First-principles data

GGA-PBEsol predicts that tetragonal ordered Cs0.5Rb0.5I (P4/mmm) has a volume per atom of 43.7 Å3/atom. GGA-PBEsol gives trigonal Y2LaNC2 (P-3m1) (ε_biax = -1% in the (0001) plane) (remark: without LO-TO splitting) a highest-frequency Γ mode without LO–TO splitting of 467 1/cm. HSE gives cubic strontium scandium oxide SrSc2O4 (Fd-3m) (constrained to the CaSc2O4 lattice) a computed bandgap of 5.37 eV. HSE predicts that Tl3VSe4 (I-43m) has a computed E_g^dir of 2.413 eV. HSE predicts that orthorhombic potassium lithium arsenide KLi2As (Pmmn) has a mass density of 2.281 g/cm³, an average nearest-neighbor distance of 2.791 Å, an a of 4.436 Å, a lattice parameter b of 6.682 Å, a unit-cell edge length c of 6.284 Å and a mean bond length at the As site for 6-fold coordination of 2.600 Å. In experiments on KLi2As (Pmmn), a = 4.458, b = 6.715, c = 6.27 Å (on the paper's own axes). GGA-PBEsol gives orthorhombic hafnium vanadium carbide HfV2C2 (Immm) a ΔH_f of -0.72 eV per atom. GGA-PBEsol predicts that cubic silver copper antimonide AgCuSb (F-43m) (ε_biax = -4.5% in the (001) plane) has a density of states within about 0.2 eV of the Fermi energy of 0.338 states/eV per atom, an average Fermi velocity of 9.441 10⁵ m/s and a mean in-plane stress σ_∥ (positive = tensile) of -4.475 GPa. HSE gives hexagonal intermetallic Hf5Zn (P-62m) an elastic stiffness c33 of 192.0 GPa, an elastic stiffness c44 of 64.65 GPa, a Poisson's ratio from the Hill-averaged bulk and shear moduli of 0.246, a longitudinal acoustic velocity (polycrystalline average) of 3.910 km s⁻¹, a v_t (polycrystal) of 2.269 km s⁻¹ and a θ_D from elastic constants of 269.7 K. r²SCAN gives tetragonal beryllium cadmium selenide BeCdSe2 (P-4m2) an a of 3.916 Å, a unit-cell edge length c of 5.876 Å, a mass density of 5.150 g/cm³, an average nearest-neighbor distance of 2.374 Å, a shortest Cd–neighbor distance in the first coordination shell of 2.626 Å and a maximum first-shell bond length around cadmium of 2.626 Å. GGA-PBEsol predicts that monoclinic Rb2GeF2Cl4 (C2/m) has an electron effective mass m* of 0.75 m_0. GGA-PBEsol gives cubic intermetallic YZrAl4 (F-43m) a ΔH_f of -0.53 eV per atom. HSE03 predicts that tetragonal intermetallic VRu2Zn (P4/mmm) (-1% strain applied along the [110] axis) has a density of states within about 0.2 eV of the Fermi energy of 0.520 states/eV per atom, an average Fermi velocity of 4.371 10⁵ m/s, an E(ε) − E(0) of 1.287 meV atom⁻¹ and a stress along the uniaxial loading direction (positive for tension) of -3.151 GPa. r²SCAN gives orthorhombic Al6As5Sb (C222) (pressurized to 2 GPa) (remark: without LO-TO splitting) a highest-frequency Γ mode without LO–TO splitting of 395 1/cm. GGA-PBEsol gives tetragonal ordered Ba0.5Ca0.5Sr2InO (I4/mmm) (+3.38% shear, axes [001] and [100]) a frequency of the lowest Γ-point optical mode (negative values denote imaginary frequencies) of 11.48 1/cm. Stillinger-Weber (force field) predicts that tetragonal ordered Cd0.25Zn0.75Te (P-4m2) (+1.6% biaxial strain parallel to (001), zero out-of-plane strain) has an E(ε) − E(0) of 5.410 meV atom⁻¹ and a mean in-plane stress σ_∥ (positive = tensile) of 1.785 GPa. rev-vdW-DF2 gives cubic Ge2Si (Fm-3m) a volume per atom of 20.8 Å3/atom. GGA-PBEsol gives tetragonal calcium ruthenium phosphide CaRu2P2 (I4/mmm) a density of states within about 0.2 eV of the Fermi energy of 0.286 states/eV per atom. r2SCAN-L gives trigonal Mo3TiSi2C6 (P3m1) a density of states within about 0.4 eV of the Fermi energy of 0.445 states/eV per atom. vdW-DF2 predicts that orthorhombic strontium palladium hydride SrPdH4 (Immm) (+1.5% shear, axes [001] and [100]) has an E(ε) − E(0) of 0.025 meV atom⁻¹ and a τ of 0.039 GPa. optPBE-vdW predicts that Sn3Se4Te2 (P3m1) has a ΔH_f of -0.23 eV per atom. GGA-PBEsol predicts that the gallium antimonide GaSb (ε_biax = +0.8% in the (111) plane) has an E(ε) − E(0) of 1.164 meV atom⁻¹ and a mean in-plane stress σ_∥ (positive = tensile) of 0.857 GPa. GGA-PBEsol predicts that tetragonal ordered Mg0.5Cd0.5SnBi2 (I-4) (remark: without LO-TO splitting) has a highest-frequency Γ mode without LO–TO splitting of 229 1/cm. rVV10 predicts that trigonal WTaSe3Te (P3m1) (ε_biax = +3% in the (0001) plane) has a volume per atom of 24.5 Å3/atom. rMS-RPBEl predicts that monoclinic ordered Al0.25In0.75Sb0.25As0.75 (Pm) has a volume per atom of 29.1 Å3/atom. r2SCAN+D3(BJ) predicts that rhombohedral Y2SSe2 (R-3m) has an electron effective mass m* of 0.61 m_0. HSE gives tetragonal Mg4CsP2As (P4/mmm) a volume per atom of 25.9 Å3/atom. r²SCAN gives tetragonal intermetallic RuPt3Cu2Al6 (I4mm) (remark: doubtful: the cell and its end members may not have kept one structure) a mixing enthalpy with respect to P4/mmm Ru2CuAl3 and P4/mmm Pt2CuAl3 of -16.27 meV atom⁻¹. HSE06+BSE predicts that tetragonal AgLiB2S4 (I-4) has a refractive index n at 589 nm with electron-hole interaction of 2.664. r2SCAN+rVV10+SOC gives trigonal ordered In0.5Ga0.5P0.25As0.75 (P3m1) (+3.6% strain applied along the [0001] axis) an E(ε) − E(0) of 12.59 meV atom⁻¹ and a stress along the uniaxial loading direction (positive for tension) of 4.496 GPa. GGA-PBEsol gives tetragonal Rb3O4F (I4/mmm) a computed bandgap of 0.00 eV. rev-vdW-DF2 gives tetragonal intermetallic AgAl3 (P4/nmm) a computed bandgap of 0.00 eV. CHGNet 0.3.0 (machine-learned potential) predicts that monoclinic ordered Rb0.5Cs0.25K0.25AgS (C2/m) (+2% biaxial strain parallel to (100), zero out-of-plane strain) (remark: without LO-TO splitting) has a highest-frequency Γ mode without LO–TO splitting of 186 1/cm.